{"compound": "half-Heusler ScNiSb", "space_group": "F-43m", "system": "(110) surface, 8.5 Å film", "method": "DFT (LDA)", "remark": "doubtful: it includes the strain energy of another functional's geometry", "surface energy [J/m2]": 1.79}
{"compound": "ordered Cd0.75Zn0.25S0.75Te0.25 (11-20) surface", "space_group": "P3m1, No. 156", "system": "film thickness 10.3 Å", "method": "HISS", "calculated smallest direct gap [eV]": 2.396}
{"compound": "ordered GaTe0.5Se0.5", "space_group": "C2/m, No. 12", "method": "PBEsol+D3(BJ)", "calculated band gap [eV]": 0.55, "experimental value": "GaTe0.5Se0.5 (alloy, monoclinic, C2/m): band gap 1.8 eV (nanostructure, photoluminescence)"}
{"compound": "La2Sr (1 1 0) surface", "space_group": "I4/mmm, No. 139", "system": "film thickness 10.6 Å", "method": "AM05", "surface energy [J/m2]": 0.79}